The (001) facet of Pd (palladium) (Fm-3m) (t_film = 11.6 Å) was studied in PET-OMAD-S (machine-learned potential), where its surface energy equals 1.8 J/m². In the lab, Pd (fcc, Fm-3m) shows a mean surface energy of 2.1 J/m².
Within DFT-PBEsol, AgCuClBr (11-20) (P3m1) (t_film = 6.0 Å) is found to have a surface energy of 0.0 J/m².
Within DFT (LDA), HfZr3O8 (Immm) is found to have a computed band gap of 3.5 eV.
Within DFT-PBE, an In atom occupying a Sn lattice site in SnSiGe2 (P3m1) (1 in every 9 substituted) is found to have a substitution energy of 0.2 eV.
Tl2Ga2SeTe2S (Pm) was studied in PET-OMAD-S (machine-learned potential), where its volume equals 27 Å³ per atom.
Within DFT-PBE, In2PAs (P3m1) is found to have a lattice constant a of 4.284 Å, a lattice constant c of 7.044 Å, a density of 4.975 g/cm³, a mean distance to the nearest neighbour of 2.610 Å and a mean distance from In to its 4 nearest neighbours of 2.630 Å.
Within HSEsol, hexagonal sodium bismuthide (0001) (P63/mmc) (t_film = 19.2 Å) is found to have a computed band gap of 0.4 eV. When Na3Bi (monolayer (single triple layer), (001) oriented, P63/mmc) is measured, the band gap is 0.44 eV (monolayer, film, 5 K, scanning tunnelling spectroscopy).
A 2D form of stage-2 lithiated graphite (LiC12) (layer number N = 1) was studied in PBE+D3(BJ), where its density of states at the Fermi level equals 0.190 states/eV per atom.
Within DFT-PBE, a Sn atom occupying an Al lattice site in ZnAl2O4 (zinc aluminate) (I41/amd) (1 in every 8 substituted) is found to have a lattice constant a of 5.891 Å, a lattice constant c of 8.314 Å, a mean distance from the doped site to its 6 nearest neighbours of 2.174 Å and a change in volume per atom of 5.474 %.
Within PBE+D3(BJ), a 2D form of Mo2SeS3 (Cm) (layer number N = 1) (remark: doubtful) is found to have an electron affinity of 3.8 eV.
IrPtSi2 (010) (P21/m) (t_film = 5.3 Å) was studied in DFT (LDA) (remark: doubtful: it includes the strain energy of another functional's geometry), where its surface energy equals 2.4 J/m².
SiGe3 (P-4m2) was studied in GFN1-xTB (tight binding), where its volume equals 24 Å³ per atom.
Within r²SCAN+D3(BJ)-ATM, a neutral Zn-on-Ge antisite (site 2 of 2) in MgZnGe4O10 (Amm2) (48-atom simulation cell) is found to have a net spin moment of the cell of 2 μB and a largest spin moment on one atom of 0.328 μB.
Within DFT (LDA), a 2D form of CrSiTe3 (chromium silicon telluride) is found to have a net moment of 0.6 μB per atom.
Within PET-OMat-S+D3(BJ) (machine-learned potential), Cd3ZnSe2Te2 (11-20) (P3m1) (t_film = 8.9 Å) is found to have a surface energy of 0.3 J/m².
Within DFT-PBE, a neutral N monovacancy (site 3 of 4) in Sc5AlN6 (P2/m) (24-atom cell, chemical potentials of the pure elements) (remark: doubtful: it includes the strain energy of another functional's geometry) is found to have a defect formation energy of 3.4 eV.
A neutral Cd monovacancy (3-fold site) in BaCd2CSe (P3m1) (-1% biaxial strain in the (0001) plane of the ordered structure, 30-atom supercell, referenced to the pure elements) was studied in WC (remark: doubtful: it includes the strain energy of another functional's geometry), where its defect formation energy equals 1.6 eV.
An As atom occupying a Si lattice site (site 1 of 5) in Ge7Si5 (R3) (1 in every 10 substituted) was studied in DFT-PBEsol, where its computed gap between filled and empty levels equals 0.000 eV.
Within PET-MAD-S 1.6 (machine-learned potential), GaAlB2N4 (11-20) (P3m1) (t_film = 7.2 Å) is found to have a surface energy of 0.9 J/m².
Within DFT (LDA), CrBr3 (chromium tribromide) (R-3) is found to have a computed band gap of 1.1 eV. Measurements on it find an optical gap of 1.48 eV (1.6 K, photoluminescence).
Within hybrid DFT (HSE06), YAl4N5 (C2/m) is found to have a computed band gap of 3.0 eV.
The (010) surface of monoclinic NaOH (P21/m) (6.7 Å film) was studied in HSE06@PBE, where its computed band gap equals 4.3 eV.
CoZnTe2 (R3m) was studied in DFT-PBEsol, where its density of states within about 0.2 eV of the Fermi level equals 0.669 states/eV per atom, its mean Fermi velocity equals 3.506 10⁵ m/s, its spin polarisation near the Fermi level equals -11.32 % and its largest spin moment on one atom equals 1.248 μB.
CsCl-type ScAg (110) (t_film = 12.0 Å) was studied in PW91, where its work function equals 3.6 eV.
Within DFT-PBE, alpha-quartz germanium dioxide (0001) (t_film = 9.6 Å) is found to have an ionization potential of 8.3 eV.
Within BLYP, Nb substituting for Sn (next to 3 S and 3 Se) in Sn4S5Se3 (R3m) (1 in 8) (remark: doubtful: it includes the strain energy of another functional's geometry) is found to have a substitution energy of -1.6 eV.
Within PW91, a 2D form of Pb2Sn2SeS3 (remark: doubtful: it includes the strain energy of another functional's geometry) is found to have an energy of mixing from PbSnS2 and PbSnSe2 as such sheets of 15.69 meV/atom.
Within PBE+SOC, rock-salt hafnium nitride (Fm-3m) is found to have a density of states within about 0.4 eV of the Fermi level of 0.305 states/eV per atom.
Within DFT (r2SCAN), a Cl atom occupying a N lattice site (next to 4 Hf and 2 Zr) in HfZrN2 (P-1) (1 in every 16 substituted) is found to have a density of states within about 0.4 eV of the Fermi level of 0.320 states/eV per atom.
Within PBE+D3(BJ), a 2D form of Ga2TeSe (P63mc) (layer count 3) is found to have a cleavage energy of 0.3 J/m².
Within DFT-PBE, K substituting for Na in NaMo3Se3 (P63/m) (1 in 4) is found to have a substitution energy of -0.4 eV.
alpha-ZrSi (Pnma) was studied in DFT-PBE, where its density of states within about 0.2 eV of the Fermi level equals 0.270 states/eV per atom.